## Rb2MnF4 (I4/mmm), -0.75% biaxial strain in the (001) plane
PET-OMat-S (machine-learned potential) results
volume: 18.5 Å³/atom

## AlCo (P6_3/mmc, #194), in the ferromagnetic phase
DFT-PBEsol results
volume: 12.0 Å³/atom

## hcp Ta (P6_3/mmc, #194)
DFT-PBE results
volume: 18.7 Å³/atom
expt.: Ta (P-421m): volume = 18.44 Å³/atom (295 K, diffraction)

## NbHf3O8 (P-4m2, #115)
PET-OMat-S (machine-learned potential) results
volume: 11.2 Å³/atom

## zinc-blende CdS (F-43m), -0.5% biaxial strain in the (001) plane
r²SCAN+D3(BJ) results
volume: 24.9 Å³/atom
expt.: unstrained CdS (F-43m): volume = 24.81 Å³/atom (diffraction)

## AlGaZnSe4 (I-4, #82)
DFT-PBEsol results
volume: 23.6 Å³/atom

## ordered Zr0.5Ti0.5N (R-3m, #166), at 5 gigapascals
PET-OMat-S (machine-learned potential) results
volume: 10.7 Å³/atom

## ordered Sn0.5Ge0.25Si0.25O2 (C2, #5), -1.5% uniaxial deformation along [100]
RPBE results
volume: 17.1 Å³/atom

## hcp Pd (P63/mmc)
DFT (LDA) results
volume: 14.3 Å³/atom
expt.: Pd (Fm-3m): volume = 14.75 Å³/atom (diffraction)

## WTaS2Se2 (P3m1, #156)
PBE+D3(BJ) results
volume: 19.3 Å³/atom

## ZnGaInO4 (R3m, #160), +0.75% uniaxial deformation along [1-100]
DFT-PBE results
volume: 12.2 Å³/atom

## AlIn2NP2 (P3m1, #156), at 4.5 gigapascals
DFT-PBE results
volume: 19.7 Å³/atom

## ordered Ga0.5Al0.5Sb (R3m, #160)
DFT-PBE results
volume: 30.1 Å³/atom

## Hg2LaMg (Fm-3m, #225)
DFT-PBE results
volume: 25.8 Å³/atom

## NiScO3 (P4mm, #99), at 4.5 gigapascals
SevenNet-l3i5 (machine-learned potential) results
volume: 10.5 Å³/atom

## SnSi3CGe3 (Cm, #8)
GFN1-xTB (tight binding) results
volume: 20.5 Å³/atom

## Sr2OCl2 (Cmmm, #65)
SevenNet-0+D3(BJ) (machine-learned potential) results
volume: 23.7 Å³/atom

## B2NSb (P3m1)
DFT (LDA) results
volume: 11.4 Å³/atom

## Nb3HfO8 (Immm, #71)
SevenNet-l3i5 (machine-learned potential) results
volume: 12.4 Å³/atom

## ordered Mg0.75Zn0.25S (R-3m, #166)
PET-OMat-S (machine-learned potential) results
volume: 17.6 Å³/atom

## PdSi (P213)
PET-MAD-S 1.6 (machine-learned potential) results
volume: 14.2 Å³/atom
expt.: PdSi (Pnma): volume = 14.51 Å³/atom (diffraction)

## CoIr2Ru (C2/m, #12), -1.6% isotropic strain within the (001) plane
DFT-PBE results
volume: 13.2 Å³/atom

## rock-salt CrN
PET-OMat-S (machine-learned potential) results
remark: not the ground state
volume: 8.8 Å³/atom
expt.: volume = 8.92 Å³/atom (diffraction)

## Zn6S5Se (P3m1), -3% biaxial strain in the (0001) plane
Stillinger-Weber (force field) results
volume: 19.8 Å³/atom

## Fe2LaP2 (I4/mmm, #139), -0.8% isotropic strain within the (001) plane
DFT-PBE results
volume: 15.8 Å³/atom

## CsCl-type CsH (Pm-3m)
DFT-PBE results
volume: 28.7 Å³/atom
expt.: CsH (Fm-3m): volume = 32.40 Å³/atom (diffraction)

## MgGe2SnO5 (P3m1, #156)
r²SCAN+rVV10 results
volume: 14.8 Å³/atom

## CdAu (P-6m2, #187)
PET-MAD-S 1.6 (machine-learned potential) results
remark: doubtful: it relaxed to a cell whose proportions differ from the given one's by over 8%
volume: 19.3 Å³/atom
expt.: CdAu (Pm-3m): volume = 18.30 Å³/atom (diffraction)

## ordered Ge0.25Si0.75O2 (C2/m, #12), +2% isotropic strain within the (010) plane
DFT-PBE results
volume: 8.7 Å³/atom

## Ge2BiSb3Se8 (C222, #21)
DFT-PBE results
volume: 27.0 Å³/atom

## wurtzite BN
PET-MAD-S 1.6 (machine-learned potential) results
volume: 5.9 Å³/atom
expt.: BN (F-43m): volume = 5.91 Å³/atom (diffraction)

## NiAs-type SnAu
optB86b-vdW results
volume: 23.2 Å³/atom
expt.: volume = 22.35 Å³/atom (diffraction)